At the r²SCAN level, Pd₂Mg₂LiNaH₆ (space group No. 164) shows an atomic volume of 11.4 Å³ per atom. According to PBEsol, VAl (space group No. 187) has an atomic volume of 14.1 Å³ per atom. According to BLYP, SnGe₇Si₄ (space group No. 156) (biaxially strained by +2% in the (0001) plane) has an atomic volume of 26.1 Å³ per atom. At the PBE+U level, V₂Co₂Mn₂O₉ (space group No. 165) shows an atomic volume of 10.8 Å³ per atom. According to EAM (force field), B11 CuTi (external pressure of 16 GPa) has an atomic volume of 13.2 Å³ per atom. As measured, CuTi (P4/nmm) at ambient pressure has a volume of 14.22 Å³/atom (diffraction). According to PBE, ZnBeS₂ (space group No. 156) (biaxially strained by -1.5% in the (0001) plane) has an atomic volume of 16.9 Å³ per atom. According to RPBE, rhombohedral GeSe (remark: doubtful: it relaxed to a cell whose proportions differ from the given one's by over 8%) has an atomic volume of 25.1 Å³ per atom. Experiment gives GeSe (Pnma) a volume of 22.91 Å³/atom (diffraction). According to PET-MAD-S 1.6 (machine-learned potential), GeSiO₄ (space group No. 216) has an atomic volume of 18.7 Å³ per atom. At the LDA level, Al₂Zr (space group No. 191) shows an atomic volume of 17.2 Å³ per atom. At the PBE level, Pb2ZrRuO6 (space group C2/m) shows an atomic volume of 13.5 Å³ per atom. At the PBEsol level, Hf3Si3N8 (space group P-6) shows an atomic volume of 13.4 Å³ per atom. At the MACE-MPA-0 (machine-learned potential) level, Ti₃HfSi₄ (space group No. 6) (+1.2% [001] uniaxial strain) shows an atomic volume of 15.5 Å³ per atom. According to PET-OMAD-S (machine-learned potential), AlScY₂N₄ (space group No. 166) has an atomic volume of 12.0 Å³ per atom. At the PBEsol level, NiPtSi₂ (space group No. 31) shows an atomic volume of 13.5 Å³ per atom. At the PET-OMat-S (machine-learned potential) level, Sn₆AgInAu₄ (space group No. 156) shows an atomic volume of 24.8 Å³ per atom. At the r²SCAN level, GaB3Sb4 (space group Amm2) shows an atomic volume of 20.7 Å³ per atom. At the SCAN level, InAl5N6 (space group P3m1) (at 20 GPa) shows an atomic volume of 10.2 Å³ per atom. At the PET-OMat-S (machine-learned potential) level, Ti2SiGeO8 (space group Imm2) (-3% biaxial strain in the (001) plane) shows an atomic volume of 9.4 Å³ per atom. According to PBEsol, Zn₃SSe₂ (space group No. 156) (-0.5% [11̄00] uniaxial strain) has an atomic volume of 21.3 Å³ per atom. At the PET-MAD-S 1.6 (machine-learned potential) level, VNb2TaSi4 (space group Pmm2) (remark: doubtful: it relaxed to a cell whose proportions differ from the given one's by over 8%) shows an atomic volume of 15.3 Å³ per atom. According to PBE, Pd₂YB₂C (space group No. 139) has an atomic volume of 12.8 Å³ per atom. At the PBE+D4 level, wurtzite CdS (space group P63mc) shows an atomic volume of 25.2 Å³ per atom. Experiment gives CdS (P63mc) a volume of 25.12 Å³/atom (diffraction). At the r2SCAN+D3(BJ)+SOC level, Hf₂SSe₃ (space group No. 156) shows an atomic volume of 24.5 Å³ per atom. At the PBEsol level, CuY₂KS₄ (space group No. 63) (biaxially strained by +0.5% in the (001) plane) shows an atomic volume of 22.1 Å³ per atom. Measurements on unstrained CuY2KS4 (Cmcm) find a volume of 22.50 Å³/atom (diffraction).